DFT-r2SCAN gives B2 MgAg an atomic volume of 18.0 Å³/atom. In experiments on it, the volume is 17.64 Å³/atom (diffraction).